Computed values

| Compound | Symmetry | System | experimental value | Functional | Remark | Volume per atom [A^3/atom] |
|---|---|---|---|---|---|---|
| double perovskite caesium silver indium bromide | - | - | - | PBE | - | 35.2 |
| Ge3Si | R-3m, #166 | - | - | PBEsol | - | 22.0 |
| NbWTe4 | P-6m2 | +1% uniaxial strain along [1-100] | - | rev-vdW-DF2 | - | 26.1 |
| MnFe2CoNi8 | C2/m, #12 | - | - | MEAM (force field) | - | 11.3 |
| Pb2HfTiO6 | P4mm | -1.6% biaxial strain in the (110) plane | - | MACE-MPA-0 (machine-learned potential) | - | 13.7 |
| TiO2-II | Pbcn | -0.5% uniaxial strain along [001] | unstrained TiO2 (P42/mnm): volume 10.41 Å³/atom (diffraction) | PBEsol | - | 10.1 |
| ilmenite-type ZnSnO3 | R-3 | +1% biaxial strain in the (0001) plane | - | PBE | - | 12.2 |
| BiVTe4 | P2/m, #10 | - | - | PBE+D3(BJ) | - | 28.3 |
| Sr2Tl2NP | Pmmm | at 0.5 GPa | - | r2SCAN | - | 27.7 |
| NaMoO3 | R-3c, #167 | under biaxial strain of +0.5% in the (0001) plane | - | LDA | - | 11.3 |
| MnFe2Pt3 | P4/mmm | - | - | PET-OMat-S (machine-learned potential) | - | 14.3 |
| KSbO3 (potassium metaantimonate) | Pnma, #62 | under biaxial strain of -2.4% in the (100) plane | unstrained KSbO3 (R-3): volume 15.11 Å³/atom (diffraction) | PBEsol | - | 12.2 |
| Pb4SSeTe2 | Pmm2 | - | - | PBE | - | 32.0 |
| Al2SbBi | R3m | - | - | PBEsol+D3 | - | 30.5 |
| Hf3NbO8 | P-4m2, #115 | - | - | PBEsol | - | 10.7 |
| WMo | Ama2 | -1.2% uniaxial strain along [010] | - | r2SCAN | - | 16.0 |
| Nb | Fm-3m | - | Nb (Im-3m): volume 18.56 Å³/atom (diffraction) | GFN1-xTB (tight binding) | - | 19.1 |
| TiBiFe2O6 | R3 | at 3 GPa | - | MACE-MPA-0 (machine-learned potential) | - | 11.8 |
| Zr2Al | I4/mcm | - | - | CHGNet 0.3.0 (machine-learned potential) | - | 21.1 |
| NaBaTiBiO6 | F-43m, #216 | under an applied pressure of 12 GPa | - | MACE-MPA-0 (machine-learned potential) | - | 12.8 |
| AuCuSn2 | P3m1, #156 | - | - | r2SCAN | - | 20.7 |
| romarchite (stannous oxide) | - | - | volume 18.13 Å³/atom (296 K, diffraction) | rev-vdW-DF2 | - | 19.3 |
| PdPt3SiGe3 | Pm, #6 | under biaxial strain of +0.8% in the (010) plane | - | PBE | - | 16.7 |
| Mo6TlSe8 | R-3 | - | - | PBEsol | - | 20.8 |
| Pd2Si (dipalladium silicide) | P63/mmc, #194 | - | Pd2Si (P-62m): volume 13.94 Å³/atom (diffraction) | PBEsol | - | 13.9 |
| zinc-blende BeS | F-43m | -1% uniaxial strain along [001] | - | PET-OMAD-S (machine-learned potential) | - | 14.1 |
| BaPbTi2O6 | P4/mmm, #123 | under biaxial strain of -2.25% in the (001) plane | - | PBEsol | - | 12.0 |
| Pt6GaPb | P4/mmm, #123 | - | - | PET-OMAD-S (machine-learned potential) | - | 15.8 |
| CuMnO2 | P-1, #2 | under biaxial strain of -1.2% in the (100) plane | unstrained CuMnO2 (C2/m): volume 11.38 Å³/atom (diffraction) | PET-OMat-S (machine-learned potential) | - | 12.0 |
| Sc2V2GeSi | P4mm, #99 | under uniaxial strain of -2% in the [100] direction | - | PET-OMat-S (machine-learned potential) | - | 16.9 |
| SnSiC2 | R3m, #160 | under biaxial strain of +0.8% in the (0001) plane | - | PBEsol | - | 13.2 |
| WMoS3Se | P3m1, #156 | under biaxial strain of -1.5% in the (0001) plane | - | GFN1-xTB (tight binding) | doubtful: it relaxed to a cell whose proportions differ from the given one's by over 8% | 17.3 |